Simulation summary

## In2GaAlO6 (R3, no. 146), neutral gallium monovacancy, 40-atom simulation cell
PBE results
mean outward shift of the defect site's first shell of neighbours: 0.224 Å
largest shift of a host atom: 0.343 Å

## MgZnO2 (Cm, no. 8), copper substitutional on zinc (site 3 of 3), dopant: Cu, 11.1%
PBEsol results
net spin moment of the cell: 1 μB
largest spin moment on one atom: 0.579 μB

## BiSb3Se2Te4 (Cm), sheet, 2 layers
PBE+D3(BJ) results
mean distance to the nearest neighbour: 2.979 Å
height between the outermost atoms: 17.01 Å
mean spacing of the layers: 9.880 Å

## Ta3Mn3Sb2 (Pmm2, no. 25)
PBE results
density of states within about 0.4 eV of the Fermi level: 0.752 states/eV per atom
spin polarisation near the Fermi level: 15.14 %
largest spin moment on one atom: 2.381 μB

## ZrWC (P3m1, no. 156), hafnium substitutional on zirconium, 1-in-9 replacement
PET-OMat-S (machine-learned potential) results
substitution energy: -0.17 eV

## NdCo2Ge2 (I4/mmm, no. 139)
PBEsol results
remark: not the ground state
volume: 15.9 Å³ per atom

## ScTaRu2(110) (Fm-3m, no. 225), 6.7 Å thick film
PBEsol results
work function: 4.39 eV

## Ge3Si3N8 (R3, no. 146), neutral nitrogen monovacancy (next to 2 Ge and 1 Si), 28-atom cell, μi = μi(pure element)
LDA results
remark: doubtful
formation energy: 3.67 eV

## Ba2BiTaO6 (R-3), Ag substituting for Ba, 1 in 6
LDA results
remark: doubtful
net spin moment of the cell: 0.005 μB
largest spin moment on one atom: 0.000 μB

## C49 TiSi2(001), 8.8 Å thick film
LDA results
density of states within about 0.2 eV of the Fermi level: 0.345 states/eV per atom

## smithsonite (ZnCO3) (R-3c, no. 167), neutral carbon interstitial, 40-atom simulation cell
PBEsol results
calculated widest gap near the Fermi level: 1.869 eV
calculated gap between filled and empty levels: 1.869 eV

## TiSe(001) (Pnma, no. 62), 6.2 Å thick film
PBE results
density of states within about 0.2 eV of the Fermi level: 0.914 states/eV per atom

## Ga3PAs2(100) (I-4m2, no. 119), 4.0 Å thick film
PBEsol results
ionization energy: 5.24 eV

## Ga4AlP5 (R3m), (11-20) surface, 7.7 Å film
r2SCAN results
surface energy: 0.93 J/m²

## NaLiAl2S4 (P3m1, no. 156)
HSE06@PBE results
calculated smallest direct gap: 1.393 eV

## Bi-I(11-20), 11.5 Å thick film
PET-OMat-S (machine-learned potential) results
surface energy: 0.54 J/m²
experiment: Bi (phase not stated): mean surface energy 0.55 J/m² (523 K)

## Bi2SbAs3Se2Te7, sheet
PET-OMat-S (machine-learned potential) results
energy of mixing from Bi2Sb4Se2Te7 and Bi2As4Se2Te7 as such sheets: -4.237 meV/atom

## Si3GeSn2(100) (Imm2, no. 44), 4.1 Å slab, dangling bonds saturated with H
PBE results
surface energy relative to the bulk and H2 molecules: 0.214 J/m²

## W4S7Se (P3m1, no. 156), arsenic substitutional on sulfur (site 7 of 7), 1-in-21 replacement
LAK results
calculated widest gap near the Fermi level: 0.631 eV
calculated gap between filled and empty levels: 0.000 eV

## CuPt-ordered Ga2PAs(11-20), 4.0 Å thick film
PET-OMat-S+D3(BJ) (machine-learned potential) results
surface energy: 0.74 J/m²

## Ca3Ag3AsP2 (P-62m, no. 189)
HSE06 results
remark: doubtful: it includes the strain energy of another functional's geometry
energy of mixing from CaAgP and CaAgAs in the P-62m structure: -0.232 meV/atom

## Bi2Te2S (R-3m), sheet, 2 layers
PBE0@PBE results
calculated band gap: 1.34 eV
experiment: bulk Bi2Te2S (R-3m): band gap 0.22 eV (polycrystal, from the Seebeck coefficient against temperature)

## LaScTa2O8 (C222, no. 21)
PBEsol results
remark: doubtful: the cell and its end members may not have kept one structure
energy of mixing from ScTaO4 and LaTaO4 in the I-4m2 structure: 11.45 meV/atom

## ZrTiN2O (Cc, no. 9), neutral nitrogen monovacancy (site 1 of 2), 30-atom simulation cell
PBE results
net spin moment of the cell: 0.996 μB
largest spin moment on one atom: 0.224 μB

## spinel CdAl2O4
HSE06@PBE results
calculated band gap: 4.22 eV

## Cd2Zn3S4Se (R3m, no. 160)
PBEsol results
volume: 22.0 Å³ per atom

## WReCo2P2(100) (Pmn21, no. 31), 5.7 Å thick film
PBEsol results
calculated band gap: 0.00 eV

## Y2Sc3AlIn2N8 (Pmm2, no. 25)
PBE results
formation energy: -1.09 eV per atom

## Ta2WMo3C3N3 (P31m)
r²SCAN+rVV10 results
remark: doubtful: it includes the strain energy of another functional's geometry
formation energy: -0.52 eV per atom

## Mg2HgZnO4(010) (Amm2, no. 38), 8.0 Å thick film
r2SCAN results
remark: doubtful: the cells may differ in a second way, such as a distortion that only some of them made, so their differences needn't come from the stated change
work function: 5.41 eV

## Ru5Rh (Pmm2)
r2SCAN results
density of states within about 0.4 eV of the Fermi level: 0.847 states/eV per atom

## CoPtCu (P3m1, no. 156), ruthenium substitutional on cobalt, dopant: Ru, 25%
PBE results
density of states within about 0.4 eV of the Fermi level: 1.001 states/eV per atom
spin polarisation near the Fermi level: -37.96 %
net spin moment of the cell: 7.035 μB
largest spin moment on one atom: 1.760 μB